First-principles data

Crystal & Space group & Case & Theory & Calculated smallest valence-to-conduction band gap at the same k-point [eV] & observed \\
\hline
KAuSe₂ & P4/mbm, No. 127 & -2% (100) biaxial strain & r²SCAN & 1.331 & - \\
β-tellurium(VI) oxide & - & - & PBEsol+D3(BJ) & 1.332 & - \\
K2Li2PtO4 & C2/m & - & HISS & 4.204 & - \\
Cs₄TeSe & P4/mmm, No. 123 & - & HSE & 2.569 & - \\
Cs₂Na₃H₅ & C2/m, No. 12 & - & DD-RSH-CAM & 5.318 & - \\
zinc-blende AlAs & F-43m & +0.5% biaxial strain in the (111) plane & HSE & 2.779 & unstrained AlAs (F-43m): smallest direct gap = 3.0 eV (300 K) \\
TiGeO4 & I-4m2 & +2.4% biaxial strain in the (001) plane & HSEsol & 4.137 & - \\
PbCdSe₂ & R3̄m, No. 166 & under uniaxial strain of +2% in the [0001] direction & r2SCANh & 1.598 & - \\
fluorite-type strontium dichloride & - & -1.2% (111) biaxial strain & evGW0@r2SCAN & 8.409 & unstrained SrCl2 (Fm-3m): band gap = 7.5 eV (Cl K and L2) \\
Pd₃PtAg₂S₆ & P3̄m1, No. 164 & P = 4 GPa & r²SCAN & 0.623 & - \\
Lu₂Cu₂S₂TeSe & Cm, No. 8 & - & DD-RSH-CAM & 2.083 & - \\
Mg3CdS4 & R-3m & on the lattice of Mg3ZnS4 & HSE & 3.412 & - \\
Mg₂SnGeP₄ & I4̄, No. 82 & - & revPBE0 & 2.990 & - \\
KNa₂P & Fm3̄m, No. 225 & - & PBEsol+D3 & 1.187 & - \\
Sr₂BiI & R3̄m, No. 166 & in the unit cell of Ca₂BiI & GGA-PBEsol & 0.725 & - \\
Ba₂LaSbO₆ & C2/m, No. 12 & in the unit cell of Ba₂LaBiO₆ & HSE & 5.370 & - \\
GaAl3P3As & Pm & - & optB88-vdW & 1.471 & - \\
NaO & P-62m & - & HSE & 4.416 & - \\
Hg₂Cd₃S₅ & R3m, No. 160 & - & r2SCAN+D4 & 0.686 & - \\
Sr2AlO3H & I4mm & +3% biaxial strain in the (110) plane & HSE & 5.683 & - \\
chalcopyrite GaAlN₂ & - & -0.75% (001) biaxial strain & WC & 2.981 & - \\
KAg2YCl6 & R-3 & - & LDA & 2.980 & - \\
HgZnCdSe₃ & Cc, No. 9 & - & r²SCAN & 0.593 & - \\
monoclinic lanthanum disulphide & - & - & HSE & 1.840 & - \\